First-principles data

ScSbSe₂Te, nanosheet, untwisted bilayer, Te over deeper-lying Se by LDA (remark: doubtful) → WF 4.11 eV
PbZnO₂ (P4mm, No. 99) by rev-vdW-DF2 → lattice parameter a 4.009 angstrom, unit-cell edge length c 4.073 angstrom, mass per unit volume 7.726 g cm⁻³, average nearest-neighbor distance ⟨d_NN⟩ 2.118 angstrom, average distance from Pb to its 4 nearest neighbors 2.374 angstrom
LaY₂AlO₆ (R3, No. 146) by SevenNet-0 (machine-learned potential) → E_form -3.28 eV/atom
MnSTe (P2/m, No. 10) by LDA → calculated energy gap 0.00 eV
SrPbPI, nanosheet, parallel bilayer, Pb-on-Sr stacking by LDA → adhesion energy between the two layers 0.193 J/m2
GaSe, nanosheet, 2L, parallel orientation, Se eclipsing Se by r2SCAN+D3(BJ) → CBM depth below vacuum 3.61 eV
Cd₄S₂TeSe (I-42m, No. 121) by PBEsol → direction-averaged hole mass m_h (harmonic mean) 0.175 m0
ordered Cd₀.₅Hg₀.₅S (Pca2₁, No. 29), 2/2 superlattice by Stillinger-Weber (force field) → mean atomic volume 25.0 Å3/atom
Mg₃O₂Se (P-3m1, No. 164) by SCAN → calculated energy gap 0.00 eV
CsRbAu₂Te₂ (Pmm2, No. 25), 1/1 superlattice by LDA (remark: doubtful) → direction-averaged hole mass m_h (harmonic mean) 0.340 m0
ZrSeTe, nanosheet, parallel bilayer, Se-on-Zr stacking by LDA (remark: doubtful) → WF 5.12 eV
InTe, nanosheet, bilayer, 0° twist, Te at the hollow site by r2SCAN+D3(BJ) → ionization potential (IP) 5.26 eV
HfZrTi₂Si₂Ge₂ (Pm, No. 6), 2/2 superlattice by PBE → E_form -0.74 eV/atom
orthorhombic PtSi (Pnma) by PBEsol → E_form -0.74 eV/atom [experiment: formation enthalpy = -120 kJ/mol (298.15 K)]
MnS₂, nanosheet, two monolayers stacked with a 180° twist, sulfur above sulfur by PBE+D3(BJ) → calculated energy gap 0.00 eV
MgCdZn₂O₄ (P3m1, No. 156), 1/1 superlattice by PW91 → effective mass of electrons 0.17 m0